Calculated properties

When Nb$_{5}$Se$_{2}$ (space group #139) is calculated with mBEEF (remark: doubtful: it includes the strain energy of another functional's geometry), the E$_{f}$ is -0.42 eV/atom.
When CuScBrI$_{3}$ (space group #1) is calculated with rVV10, the E$_{f}$ is -1.22 eV/atom.
When Sc$_{3}$Cu$_{2}$Li (space group #123) is calculated with DFT (PBEsol), the E$_{f}$ is -0.12 eV/atom.
When CuTa2O6 (space group Cmmm) is calculated with HSE06 hybrid DFT (remark: doubtful: it includes the strain energy of another functional's geometry), the E$_{f}$ is -2.41 eV/atom.
When TiIr$_{2}$Ni (space group #119) is calculated with r2SCAN meta-GGA, the E$_{f}$ is -0.55 eV/atom.
When Ba2Au2Sn (space group C2/c) is calculated with DFT (PBEsol), the E$_{f}$ is -0.72 eV/atom.
When PrAgO$_{3}$ (space group #167) is calculated with DFT (PBEsol) (remark: doubtful: the run may have ended in a false, metastable or unconverged electronic or spin state), the E$_{f}$ is -1.73 eV/atom.
When HfSn$_{2}$GeO$_{8}$ (space group #65) is calculated with DFT (PBEsol), the E$_{f}$ is -2.20 eV/atom.
We ran DFT (PBEsol) on FeCo2Ga (space group P4/mmm) and found that its E$_{f}$ is -0.20 eV/atom. In the lab, FeCo2Ga (Fm-3m) shows a formation enthalpy of -103 kJ/mol (give or take 0.027, at 298 K, by direct synthesis calorimetry).
When PtPdGe$_{2}$Si$_{2}$ (space group #166) is calculated with DFT (PBEsol), the E$_{f}$ is -0.31 eV/atom.
When Al$_{3}$In$_{3}$Sb$_{4}$As$_{2}$ (space group #156) is calculated with r2SCAN meta-GGA, the E$_{f}$ is -0.29 eV/atom.
We ran DFT (PBEsol) on SrRhCuGe$_{2}$ (space group #119) and found that its E$_{f}$ is -0.53 eV/atom.
When AgAlGeO$_{4}$ (space group #82) (I-4 ordering, 33% unlike pairs) is calculated with HSE06 hybrid DFT, the E$_{f}$ is -1.88 eV/atom.
We ran HSE06 hybrid DFT on Cu$_{4}$MnSi$_{2}$S$_{7}$ (space group #5) and found that its E$_{f}$ is -0.69 eV/atom.
We ran DFT (PBEsol) on Al$_{2}$MoC$_{2}$ (space group #187) and found that its E$_{f}$ is 0.19 eV/atom.
When AgPd$_{2}$Zn (space group #225) (initial space group: Fm-3m) is calculated with r2SCAN meta-GGA, the E$_{f}$ is -0.33 eV/atom.
When NiAg5 (space group Cmmm) is calculated with AM05 (remark: doubtful: it includes the strain energy of another functional's geometry), the E$_{f}$ is 0.12 eV/atom.
When In$_{6}$GaP$_{2}$Sb$_{5}$ (space group #160) is calculated with MACE-MPA-0 (machine-learned potential), the E$_{f}$ is -0.10 eV/atom.
When Rb$_{2}$AgBr$_{7}$ (space group #139) is calculated with PET-OMat-S (machine-learned potential), the E$_{f}$ is -0.93 eV/atom.
When Al$_{2}$FeCu$_{2}$ (space group #139) is calculated with r2SCAN meta-GGA, the E$_{f}$ is -0.23 eV/atom.
When Sr$_{3}$Hf$_{2}$S$_{7}$ (space group #139) is calculated with DFT (PBEsol), the E$_{f}$ is -1.82 eV/atom.
When Pt$_{4}$PdNi (space group #65) is calculated with r2SCAN meta-GGA, the E$_{f}$ is -0.02 eV/atom.
When Hg$_{4}$Zn$_{3}$Te$_{7}$ (space group #160) (R3m ordering, 29% unlike pairs) is calculated with r2SCAN meta-GGA, the E$_{f}$ is -0.33 eV/atom.
When SrNbS3 (space group Pm-3m) is calculated with rSCAN, the E$_{f}$ is -1.55 eV/atom.
We ran r2SCAN+D3(BJ) on Ta$_{2}$SnS$_{6}$ (space group #2) and found that its E$_{f}$ is -0.98 eV/atom.
When Sc$_{2}$MoS (space group #166) is calculated with HSE06 hybrid DFT, the E$_{f}$ is -0.70 eV/atom.
We ran HSE06 hybrid DFT on La$_{3}$Rh$_{2}$ZnGa$_{2}$ (space group #8) (remark: doubtful: it includes the strain energy of another functional's geometry) and found that its E$_{f}$ is -0.69 eV/atom.
When Cd5HgS3Te3 (space group Cm) is calculated with DFT-LDA (remark: doubtful: it includes the strain energy of another functional's geometry), the E$_{f}$ is -0.41 eV/atom.
We ran DFT (PBEsol) on NaCa$_{4}$Ta$_{3}$O$_{12}$ (space group #229) and found that its E$_{f}$ is -2.81 eV/atom.
When cubic potassium hexafluoroaluminate (initial space group: Fm-3m) is calculated with r2SCAN meta-GGA, the E$_{f}$ is -3.44 eV/atom. In the lab, K3AlF6 (I41/a) shows a formation enthalpy of -3358.1 kJ/mol.
When PtPdAgIn (space group #47) is calculated with optPBE-vdW, the E$_{f}$ is -0.33 eV/atom.
We ran DFT (PBEsol) on Sr$_{4}$SO$_{3}$ (space group #215) and found that its E$_{f}$ is -2.39 eV/atom.